Formula & Symmetry & Case & Functional & Remark & Result & lab value \\
\hline
aluminum arsenate & Fd3̄m, No. 227 & - & HSE06 & - & highest Γ-point phonon frequency of the simulation cell 1039 cm⁻¹ & - \\
TiAg₂K₂Se₄ & C222, No. 21 & - & PBEsol & - & atomic volume 26.7 Å³ per atom & - \\
ZnEuSi & P6₃/mmc, No. 194 & - & PBEsol+U & - & atomic volume 22.1 Å³ per atom & volume 23.02 Å³/atom (diffraction) \\
AlIn₅P₆ & P4̄m2, No. 115 & - & revTPSS & - & theoretical smallest valence-to-conduction band gap at the same k-point 1.023 eV & - \\
Au₃SF₂ & Immm, No. 71 & [100] axis strained uniaxially by +0.8% & r2SCAN+D3(BJ)-ATM & - & mean density of states in a window of roughly ±0.2 eV centred on EF 0.221 states/eV per atom; energy relative to the unstrained structure 0.228 meV/atom; longitudinal stress in uniaxial tension (+) or compression (−) 0.538 GPa & - \\
K₃ClBr₂ & P3̄m1, No. 164 & external pressure of 1 GPa & r2SCAN & - & theoretical VBM–CBM gap 5.31 eV & - \\
CrC & Cmcm & - & SCAN+rVV10 & - & atomic volume 8.0 Å³ per atom & - \\
BiYRb₂Te₄ & P2/m, No. 10 & - & r2SCAN & - & atomic volume 38.5 Å³ per atom & - \\
Sn₃Se₄ & Pbam, No. 55 & - & PET-MAD-S 1.6 (machine-learned potential) & doubtful: it relaxed to a cell whose proportions differ from the given one's by over 8% & K0 22 GPa & - \\
CaKI₂Br & P1, No. 1 & +1% (001) biaxial strain & PBEsol & - & theoretical VBM–CBM gap 4.07 eV & - \\
Ni2AuIn & P4/mmm & - & PBEsol & - & elastic constant C33 208.1 GPa; elastic constant C44 98.51 GPa; polycrystalline Poisson's ratio ν (Hill average) 0.326; longitudinal wave velocity of the polycrystalline aggregate 4.537 km/s; vt (polycrystal) 2.304 km/s; ΘD (elastic) 317.9 K & - \\
1T-palladium diselenide & - & +2% strain along [0001], no Poisson relaxation & rev-vdW-DF2 & without LO-TO splitting & highest optical phonon frequency at Γ 220 cm⁻¹ & unstrained PdSe2 (orthorhombic puckered pentagonal layered, Pbca): highest zone-centre phonon 271.5 cm⁻¹ (300 K, Raman) \\
Fr2KYI6 & Fm-3m & - & LDA+SOC & without LO-TO splitting & highest optical phonon frequency at Γ 182 cm⁻¹ & - \\
AgGaTe2 & P3m1 & - & r2SCAN+rVV10 & - & atomic volume 28.9 Å³ per atom & AgGaTe2 (I-42d): volume 29.51 Å³/atom (diffraction) \\
Pb2GeSiO8 & C2/m & - & r2SCAN & - & mass density 7.992 g/cc; mean nearest-neighbor separation 1.872 Å; cell parameter a 9.282 Å; lattice parameter b 6.153 Å; c lattice constant 4.681 Å; ∠(a, c) of the conventional cell 91.28 ° & - \\
HgPbF6 & R-3 & - & r2SCAN & without LO-TO splitting & highest optical phonon frequency at Γ 518 cm⁻¹ & - \\